First-principles data

According to PBEsol0, Cs4MgCdGe2 (space group C2/m, No. 12) has a computed E_g^dir of 1.235 eV.

According to PBEsol+D3(BJ), C6H12N3OP (space group R3m, No. 160) has a computed E_g^dir of 4.027 eV.

At the M05 level, ScGeIO6 (space group P312) (on the lattice of ScPbIO6) shows a computed E_g^dir of 4.451 eV and a median optical transition energy of 9.366 eV.

At the HSE06 level, Pb2Nb2O7 (space group C2/m) shows a computed E_g^dir of 3.910 eV.

According to evGW0@r²SCAN, In2AlP2As (space group Cm) (on the lattice of In2GaP2As) has a computed E_g^dir of 1.808 eV.

According to evGW0@r²SCAN, X2-scandium oxyorthosilicate (space group C2/c, No. 15) has a computed E_g^dir of 7.631 eV.

According to HSE06, ScSn2TaO6 (space group Fm-3m, No. 225) has a computed E_g^dir of 2.792 eV and a median optical transition energy of 6.243 eV.

At the AM05 level, Lu2OS2 (space group P21/c, No. 14) shows a computed E_g^dir of 2.730 eV.

According to HSE06, Ru2Ge3 (space group R-3c, No. 167) (+0.5% isotropic strain within the (10-10) plane) has a computed E_g^dir of 1.091 eV, an E(ε) − E(0) of 0.731 meV per atom and an average of the two in-plane principal stresses (tension taken as positive) of 1.405 GPa. In the lab, unstrained Ru2Ge3 (tetragonal high-temperature phase, P-4c2) shows a band gap of 0.34 eV (high-temperature phase, gap derived from resistivity, resistivity vs temperature).

At the r2SCAN level, Al6As5Sb (space group Pm) shows a computed E_g^dir of 1.251 eV.

At the PBEsol level, Ag2POF5 (space group Imm2) shows a computed E_g^dir of 1.886 eV.

According to r²SCAN+D4, Mg2Cd3Te5 (space group I-4m2, No. 119) has a computed E_g^dir of 1.855 eV. As measured, Cd0.6Mg0.4Te (alloy, F-43m) has a band gap of 2.35 eV (film, 5 K).

According to HSE06, orthopyroxene magnesium metagermanate (-2.25% isotropic strain within the (001) plane) has a computed E_g^dir of 5.151 eV, a harmonic mean of the directional hole effective masses of 6.537 m_0, an E(ε) − E(0) of 8.186 meV per atom and an average of the two in-plane principal stresses (tension taken as positive) of -5.254 GPa. In the lab, unstrained MgGeO3 (Pbca) shows an optical gap of 5.68 eV (polycrystal, 295 K, diffuse reflectance).

According to HISS+SOC, C10H8Br2F2N2Pd (space group P-1, No. 2) has a computed E_g^dir of 4.370 eV.

According to HSE12s, Mg3Pb3Se2Te4 (space group P3m1, No. 156) (lattice fixed to that of Mg3Cd3Se2Te4) has a computed E_g^dir of 1.074 eV.

According to PBEsol, CdSbP (space group C2, No. 5) has a computed E_g^dir of 0.688 eV.

At the HSE06 level, Cd2Zn3Se5 (space group I-4m2, No. 119) ((001) plane strained biaxially by +3.6%, remaining dimensions unchanged) shows a computed E_g^dir of 1.637 eV, a harmonic mean of the directional hole effective masses of 0.280 m_0, an E(ε) − E(0) of 23.08 meV per atom and an average of the two in-plane principal stresses (tension taken as positive) of 3.753 GPa.

According to LDA (VWN), YBiO2Te (space group P21/m, No. 11) has a computed E_g^dir of 1.726 eV.

According to DD-r²SCANH, C14H4S12 (space group P21) (-0.8% uniaxial strain along [100]) has a computed E_g^dir of 2.983 eV.

According to HSE06, SbAs3S4Te2 (space group Cm, No. 8) (lattice fixed to that of SbGa3S4Te2) has a computed E_g^dir of 1.105 eV and a harmonic mean of the directional hole effective masses of 0.818 m_0.

According to HSE06+D3, Hf2Pt2S3Se5 (space group P3m1) (-1% uniaxial strain along [1-100]) has a computed E_g^dir of 1.657 eV, an E(ε) − E(0) of 1.016 meV per atom and a uniaxial stress (tension positive) of -1.381 GPa.

According to B3LYP, RuAsSe (space group P21) has a computed E_g^dir of 2.372 eV.

According to r2SCAN, K2NiH4 (space group I4/mmm, No. 139) (+2.25% shear, axes [001] and [100]) has a computed E_g^dir of 1.728 eV.

According to M06-HF, MgLa2ZrO6 (space group R-3, No. 148) ((0001) plane strained biaxially by +1.5%, remaining dimensions unchanged) has a computed E_g^dir of 13.07 eV and a median optical transition energy of 17.71 eV.